Calculated properties

According to Tersoff (force field), ordered Ge$_{0.6}$Si$_{0.4}$ (space group R3m) ((0001) in-plane biaxial strain of -2.4%) has a volume per atom of 21 Å^3/atom.
At the PBE+SOC level, a two-dimensional crystal of WSSe (-1% in-plane biaxial strain) shows a total energy per atom referenced to zero strain of 3.186 meV atom⁻¹ and an average in-plane stress σ$_{2D}$ (+ tensile, − compressive) of -1.654 N/m.
At the PBEsol level, ordered Ba$_{0.5}$Ca$_{0.5}$TiO$_{3}$ (space group Pm) (at p = 4 GPa) shows a longest Ti–X distance (X = first-shell neighbor) of 2.056 Å and a relative volume variation of -2.550 %.
At the PBEsol level, orthorhombic MgGeN$_{2}$ (space group Pna2$_{1}$) (+3% axial strain in the [010] direction) shows a longest Ge–X distance (X = first-shell neighbor) of 1.880 Å and a mean strain normal to the load axis of -1.013 %.
According to SevenNet-0 (machine-learned potential), rock-salt PbSe (space group Fm$\bar{3}$m) (at p = 0.5 GPa) has a volume per atom of 30 Å^3/atom. In the lab, PbSe (Fm-3m) at ambient pressure shows a volume of 28.67 Å³/atom (298 K, diffraction).
At the PET-OMat-S (machine-learned potential) level, ordered TaW$_{0.5}$Mo$_{0.5}$C$_{2}$ (space group Amm2) ((010) in-plane biaxial strain of +3%) shows a volume per atom of 12 Å^3/atom.
According to GW (G₀W₀@PBE), Mg3CTe (space group Pm-3m) (+2.4% biaxial strain in the (001) plane, other dimensions held) has a theoretical energy band gap of 1.1 eV.
According to PBEsol, InGaScAlO$_{6}$ (space group Cm) has a minimum distance from O to its nearest neighbors of 1.779 Å and a longest O–X distance (X = first-shell neighbor) of 2.073 Å.